First-principles data

- cadmium(II) chloride (R-3m), freestanding sheet, 2 monolayers: DFT-LDA calculated band gap 3.5 eV; vs experiment: bulk CdCl2 (R-3m): band gap = 6.4 eV (single crystal, near-normal-incidence reflectance)
- HfZrSn2Se8, sheet: HSE06 hybrid DFT (remark: doubtful: the step to a band edge, which was taken from another method's bands, may not hold here) calculated band gap 0.0 eV
- trigonal antimony(III) iodide, freestanding sheet, 1L: r2SCAN+D3(BJ) calculated band gap 2.5 eV; vs experiment: bulk SbI3 (R-3): band gap = 2.3 eV
- CGeSi<sub>3</sub>Sn (P1): HSE03 calculated band gap 0.7 eV
- ordered Mg<sub>0.5</sub>Zn<sub>0.5</sub>O (Pmc2<sub>1</sub>), (010) facet, t<sub>film</sub> = 22.4 Å: optB88-vdW calculated band gap 1.8 eV; vs experiment: Mg0.5Zn0.5O (alloy, P63mc): band gap = 4.5 eV (film)
- CoNiSi<sub>4</sub> (R-3m): WC calculated band gap 0.0 eV
- face-centered cubic gold, (001) facet, t<sub>film</sub> = 8.2 Å: DFT (PBE) calculated band gap 0.0 eV; vs experiment: bulk Au (Fm-3m): band gap = 0 eV (a metal, no gap)
- Mg2AgAu (P4/mmm): r2SCAN meta-GGA calculated band gap 0.0 eV
- AuNiSn<sub>2</sub> (P-3m1), (11-20) facet, t<sub>film</sub> = 4.2 Å: r2SCAN meta-GGA calculated band gap 0.0 eV
- CsF<sub>6</sub>GeRb (F-43m), (110) facet, t<sub>film</sub> = 12.7 Å: DFT (PBE) calculated band gap 5.8 eV
- Co<sub>2</sub>Ni<sub>9</sub>Pt (P-3m1): DFT (PBE) calculated band gap 0.0 eV
- ordered Ga<sub>0.5</sub>Al<sub>0.5</sub>As (P3m1): DFT (PBE) calculated band gap 0.8 eV
- GeBiSbTe4 (R3m), sheet, 1 layer: HSE06 hybrid DFT calculated band gap 0.6 eV; vs experiment: bulk GeBiSbTe4 (trigonal, R-3m): band gap = 0.2 eV
- Ge (P43212), (001) surface, 10.5 Å film, hydrogen-capped: DFT (PBE) calculated band gap 1.2 eV
- GeSi<sub>5</sub> (Imm2), (010) facet, H-terminated 17.4 Å slab: r2SCAN meta-GGA calculated band gap 1.0 eV
- KSbO2 (C2/c), (001) surface, 11.5 Å film: HSE06 hybrid DFT calculated band gap 2.9 eV
- L10 FeNi, (101) facet, t<sub>film</sub> = 4.1 Å: r2SCAN meta-GGA calculated band gap 0.0 eV
- AgNaO<sub>2</sub> (C2/m), (100) facet, t<sub>film</sub> = 8.4 Å: DFT (PBEsol) calculated band gap 0.6 eV
- Bi<sub>3</sub>Na (P6<sub>3</sub>/mmc), (0001) facet, t<sub>film</sub> = 11.2 Å: AM05 calculated band gap 0.0 eV
- Zr2WTiSe8 (P2/m), sheet, 2 layers: vdW-DF-cx calculated band gap 0.0 eV
- fluorite-type magnesium difluoride: HSE06@PBE calculated band gap 8.6 eV; vs experiment: MgF2 (P42/mnm): band gap = 12.2 eV
- AgAsO2 (C2): PBE0@PBE calculated band gap 4.3 eV
- CSeW (Pmn2<sub>1</sub>), freestanding sheet, 1L: PBE+D3(BJ) calculated band gap 0.0 eV
- AsP, slab model of the (11-20) surface, ≈9 Å thick, As → Ge substitution at the outermost As sites: DFT (PBEsol) calculated band gap 0.0 eV
- ordered NiGe<sub>0.5</sub>Si<sub>0.5</sub> (P2<sub>1</sub>), (001) facet, t<sub>film</sub> = 13.8 Å: DFT (PBE) calculated band gap 0.0 eV
- α-stannous oxide (P4/nmm), freestanding sheet, 2 monolayers: PBE+D3(BJ) calculated band gap 1.0 eV; vs experiment: SnO (P4/nmm): optical gap = 4.2 eV (nanostructure, 1 layer, electron energy-loss onset)
- gamma-TiCu (P4/nmm), (100) surface, 6.3 Å film: DFT (PBE) calculated band gap 0.0 eV
- ScAlN2 (C2/m): HSE06 hybrid DFT calculated band gap 1.9 eV
- CuO<sub>2</sub>Ti (R-3m): DFT (PBEsol) calculated band gap 0.0 eV
- BaS<sub>2</sub>Sn, slab model of the (010) surface, ~12 Å thick: HSE06@PBE calculated band gap 2.4 eV
- zinc-blende aluminium arsenide: LDA (VWN) calculated band gap 1.4 eV; vs experiment: band gap = 2.15 eV (zincblende, 300 K, indirect, excitonic gap, photoluminescence)
- HfZrSn2O8 (I-4): HSE06@PBE calculated band gap 4.6 eV